First-principles data

cubic tantalum in #229 by GGA-PBE → volume 18.3 Å³/atom [observed: volume 18.06 Å³/atom (diffraction)]